ordered MoTe0.5Se0.5 in P3m1 was studied in rev-vdW-DF2, where its density equals 8.464 g/cm³, its mean distance to the nearest neighbour equals 2.614 Å, its lattice constant a equals 3.256 Å, its lattice constant c equals 25.54 Å and its mean distance from the Mo site to its first shell of neighbours equals 2.693 Å. Al2NP in P-4m2 was studied in GGA-PBE, where its density equals 2.729 g/cm³, its mean distance to the nearest neighbour equals 2.074 Å, its lattice constant a equals 3.500 Å, its lattice constant c equals 4.916 Å and its mean distance from the Al site to its 4 nearest neighbours equals 2.149 Å. FeI3 in P63/mcm was studied in rev-vdW-DF2, where its density equals 5.797 g/cm³, its mean distance to the nearest neighbour equals 2.614 Å, its lattice constant a equals 6.807 Å, its lattice constant c equals 6.232 Å and its mean distance from the I site to its 2 nearest neighbours equals 2.614 Å. Within DFT-LDA, VNbO4 in Cmmm is found to have a density of 5.494 g/cm³, a mean distance to the nearest neighbour of 1.944 Å, a lattice constant a of 6.527 Å, a lattice constant b of 6.616 Å, a lattice constant c of 2.910 Å and a mean distance from the V site to its 6 nearest neighbours of 1.936 Å. InSbPAs in Pmm2 was studied in GGA-PBE, where its density equals 5.773 g/cm³, its mean distance to the nearest neighbour equals 2.673 Å, its lattice constant a equals 4.114 Å, its lattice constant b equals 5.482 Å, its lattice constant c equals 4.368 Å and its mean distance from the Sb site to its 4 nearest neighbours equals 2.731 Å. Within GGA-PBE, Co in I-43m is found to have a density of 8.821 g/cm³, a mean distance to the nearest neighbour of 2.312 Å, a lattice constant a of 8.633 Å and a mean distance from the Co site to its first shell of neighbours of 2.556 Å. As measured, Co (hcp, P63/mmc) has a density of 8.862 g/cm³. CaCdAsBr in Pmm2 (at 2 GPa) was studied in GGA-PBE, where its density equals 5.035 g/cm³, its mean distance to the nearest neighbour equals 2.888 Å, its shortest distance from Cd to its first shell of neighbours equals 2.887 Å, its longest distance from Cd to its first shell of neighbours equals 2.887 Å and its change in volume equals -30.64 %. Within GGA-PBE, CdAs in P63mc is found to have a density of 5.689 g/cm³, a mean distance to the nearest neighbour of 2.610 Å, a lattice constant a of 3.969 Å, a lattice constant c of 8.017 Å and a shortest distance from Cd to another atom of 2.610 Å. Measurements on CdAs (orthorhombic, Pbca) find a density of 6.63 g/cm³. Cu2Al3 in P-3m1 was studied in r2SCAN meta-GGA, where its density equals 4.758 g/cm³, its mean distance to the nearest neighbour equals 2.456 Å, its lattice constant a equals 4.099 Å, its lattice constant c equals 4.990 Å and its mean distance from the Cu site to its 11 nearest neighbours equals 2.608 Å. In experiments on it, a = 4.106, c = 5.094 Å (powder). Within DFT-LDA, Ca2Cu3O4Cl2 in I4/mmm is found to have a density of 4.152 g/cm³, a mean distance to the nearest neighbour of 2.161 Å, a lattice constant a of 5.283 Å, a lattice constant c of 11.63 Å and a mean distance from the Ca site to its 4 nearest neighbours of 2.406 Å. Within DFT-LDA, Mg2AsBr in R3m is found to have a density of 3.094 g/cm³, a mean distance to the nearest neighbour of 2.536 Å, a lattice constant a of 4.338 Å, a lattice constant c of 20.09 Å and a mean distance from the Mg site to its first shell of neighbours of 2.602 Å. Within r2SCAN meta-GGA, ordered Mg0.5Zn0.5 in R-3m (at 5 GPa) is found to have a density of 4.465 g/cm³, a mean distance to the nearest neighbour of 2.786 Å and a shortest distance from Zn to another atom of 2.786 Å. GaAl2P3 in P3m1 was studied in GGA-PBEsol, where its density equals 2.946 g/cm³, its mean distance to the nearest neighbour equals 2.363 Å, its lattice constant a equals 3.861 Å, its lattice constant c equals 9.457 Å and its mean distance from the Ga site to its 4 nearest neighbours equals 2.362 Å. SnHfSe4 in Cmmm was studied in GGA-PBE, where its density equals 6.172 g/cm³, its mean distance to the nearest neighbour equals 2.667 Å, its lattice constant a equals 9.004 Å, its lattice constant b equals 9.206 Å, its lattice constant c equals 3.980 Å and its mean distance from the Hf site to its 6 nearest neighbours equals 2.668 Å. Within GGA-PBE, ordered Mg7Al0.5Ga0.5 in P-6m2 is found to have a density of 2.074 g/cm³, a mean distance to the nearest neighbour of 3.108 Å, a lattice constant a of 6.319 Å, a lattice constant c of 10.12 Å and a mean distance from the Ga site to its 12 nearest neighbours of 3.129 Å. Zr2GeSiO8 in Cmmm was studied in GGA-PBEsol, where its density equals 5.316 g/cm³, its mean distance to the nearest neighbour equals 1.876 Å, its lattice constant a equals 6.453 Å, its lattice constant b equals 6.605 Å, its lattice constant c equals 6.026 Å and its mean distance from the Zr site to its 6 nearest neighbours equals 2.074 Å. ordered CdS0.5Se0.5 in R-3m was studied in GGA-PBEsol, where its density equals 6.613 g/cm³, its mean distance to the nearest neighbour equals 2.745 Å, its lattice constant a equals 3.904 Å, its lattice constant c equals 19.17 Å and its mean distance from the Cd site to its 6 nearest neighbours equals 2.763 Å. WAl12 in Im-3 was studied in GGA-PBEsol, where its density equals 3.933 g/cm³, its mean distance to the nearest neighbour equals 2.717 Å, its lattice constant a equals 7.540 Å and its mean distance from the W site to its 12 nearest neighbours equals 2.717 Å. When it is measured, the density is 3.88 g/cm³ (cubic) and a = 7.58 Å (powder diffraction). Within GGA-PBEsol, β-brass (CuZn) in Pm-3m is found to have a density of 8.755 g/cm³, a mean distance to the nearest neighbour of 2.514 Å, a lattice constant a of 2.902 Å and a mean distance from the Cu site to its 8 nearest neighbours of 2.514 Å. Measurements on it find a density of 8.32 g/cm³ (zhanghengite, calculated from X-ray cell) and a = 2.95 Å (β' (β-brass), CsCl type, 298 K). PtCu4 in R-3m was studied in r2SCAN meta-GGA, where its density equals 11.91 g/cm³, its mean distance to the nearest neighbour equals 2.532 Å, its lattice constant a equals 2.638 Å, its lattice constant c equals 31.18 Å and its mean distance from the Pt site to its 12 nearest neighbours equals 2.659 Å. Zr3N4 in I-43d was studied in r2SCAN meta-GGA, where its density equals 4.926 g/cm³, its mean distance to the nearest neighbour equals 2.075 Å, its lattice constant a equals 7.632 Å and its mean distance from the Zr site to its 4 nearest neighbours equals 2.075 Å. Experiment gives Zr3N4 (phase not stated) a density of 5.9 g/cm³. Within r2SCAN meta-GGA, Ta2WGeSi4 in Pmm2 is found to have a density of 9.781 g/cm³, a mean distance to the nearest neighbour of 2.613 Å, a lattice constant a of 3.194 Å, a lattice constant b of 8.277 Å, a lattice constant c of 4.692 Å and a mean distance from the Ge site to its 12 nearest neighbours of 2.865 Å. Hg2Mn4Se5Te in P3m1 was studied in r2SCAN meta-GGA, where its density equals 5.660 g/cm³, its mean distance to the nearest neighbour equals 2.603 Å, its lattice constant a equals 4.311 Å, its lattice constant c equals 20.84 Å and its mean distance from the Mn site to its 4 nearest neighbours equals 2.594 Å. In3AuSn in Cm was studied in GGA-PBEsol, where its density equals 8.935 g/cm³, its mean distance to the nearest neighbour equals 2.914 Å, its lattice constant a equals 6.287 Å, its lattice constant b equals 3.691 Å, its lattice constant c equals 10.75 Å and its β of the conventional cell equals 100.5 °.